Simulation summary

We ran MN15-L on Mn3Si (Fm-3m) (-2.4% uniaxial strain along [001]) and found that its DOS within ~0.2 eV of EF is 0.843 states/eV per atom, its mean magnitude of the group velocity on the Fermi surface is 3.028 10⁵ m/s, its spin polarisation near the Fermi level is -25.80 % and its largest atomic spin magnetic moment is 2.957 Bohr magnetons. Experiment gives unstrained Mn3Si (Fm-3m) an ordered moment of 1.72 μB (single crystal, for Mn, single-crystal neutron diffraction).
When tetragonal Pd4Au3Al (I4/mmm) (fixed Pd4Zn3Al cell) is calculated with r2SCAN+SOC, the DOS within ~0.2 eV of EF is 0.231 states/eV per atom.
When hexagonal CaScB4 (P6/mmm) is calculated with HSE06 hybrid DFT, the DOS within ~0.2 eV of EF is 0.142 states/eV per atom, the G_Hill is 157.6 GPa, the Young's modulus E in the Hill approximation is 355.3 GPa, the elastic stiffness constant C11 is 420.7 GPa, the elastic stiffness constant C12 is 45.11 GPa and the elastic stiffness constant C13 is 39.54 GPa.
We ran PBEsol+SOC on FeRuRhGe (F-43m) and found that its DOS within ~0.2 eV of EF is 0.809 states/eV per atom, its largest atomic spin magnetic moment is 3.001 Bohr magnetons and its largest magnitude of the atomic orbital moment μL is 0.080 Bohr magnetons.